Simulation summary

tetragonal Ga2Te5 [I4/m], +1.12% shear strain between [001] and [100] by AM05 → calculated band gap 0.8 eV; vs experiment: Ga2Te5 (I4/m): smallest direct gap = 1.36 eV (film, optical absorption corrected for scattering)
GdTaO4 [P2/c] by DFT (r2SCAN) → net magnetization 1.2 μB per atom; vs experiment: GdTaO4 (C2/c): saturation moment per atom = 1.147 μB (powder, saturating magnetisation at 2 K and 9 T)
monoclinic Ca4Cd2As2BiSb [Cm] by PET-OMAD-S+D3(BJ) (machine-learned potential) (remark: without LO-TO splitting) → highest-frequency Γ mode without LO–TO splitting 235 cm^-1
hexagonal Zr6CrAs2 [P-62m] by SevenNet-0 (machine-learned potential) → K_0 118 GPa
tetragonal Ti4MoRh3 [P4/mmm] by PET-OMat-S (machine-learned potential) → K_0 177 GPa
tetragonal CdCuAs [I4_1md], on the lattice of CaCuAs by DFT (PBEsol) → average DOS within approximately ±0.2 eV of the Fermi level 0.351 states/eV per atom
orthorhombic KAsTi2O6 [Amm2], at 6 GPa by DFT (PBEsol) (remark: doubtful) → effective mass of electrons 0.98 m₀
monoclinic Ti4PAsSb2 [P2/m] by DFT (PBEsol) → average DOS within approximately ±0.2 eV of the Fermi level 0.627 states/eV per atom